Calculated properties

With r2SCAN, we obtain for SnMgNa₂S₄ (I4̄, no. 82) a volume of 25.6 Å³ per atom. Calculations on Na₂K (Imma, no. 74) with r2SCAN yield a volume of 50.9 Å³ per atom. In the lab, Na2K (P63/mmc) shows a volume of 49.76 Å³/atom (diffraction). Calculations on SnZnSrS₄ (Ama2, no. 40) with r2SCAN+rVV10 yield a volume of 24.6 Å³ per atom. Calculations on Mg₂SiO₄ (I4̄2d, no. 122) with HSE06 yield a volume of 11.2 Å³ per atom. Experimentally, Mg2SiO4 (Pnma) has a volume of 10.33 Å³/atom (298 K, diffraction). Calculations on MoSnO₄ (P2₁3, no. 198) with r2SCAN+rVV10 yield a volume of 15.6 Å³ per atom. Calculations on WCa₃O₆ (R3, no. 146) with r2SCAN yield a volume of 13.3 Å³ per atom. Experiment gives WCa3O6 (P21/c) a volume of 12.91 Å³/atom (diffraction). With r2SCAN, we obtain for ScCsO₂ (I4̄2d, no. 122) a volume of 20.7 Å³ per atom. Calculations on CuSrK₂ (R3̄m, no. 166) with PBEsol yield a volume of 47.5 Å³ per atom.